DFT results

[r2SCAN meta-GGA] rock-salt SnSe (Fm-3m): bulk modulus = 54 GPa [experiment: SnSe (alpha-SnSe, GeS type, orthorhombic Pnma): bulk modulus = 31.1 GPa (synchrotron powder XRD in DAC)]
[WC] cubic LiMgAuSn (F-43m, #216): density of states within about 0.2 eV of the Fermi level = 0.184 states/eV per atom, mean Fermi velocity = 7.909 10⁵ m/s
[HSE06 hybrid DFT] TiSe₂, 2D slab, at the lattice parameters of SnSe₂: electron affinity = 5.10 eV
[DFT (PBE)] cubic TaV₃Pd₂C (Fd-3m, #227): net moment = 0.00 μB per atom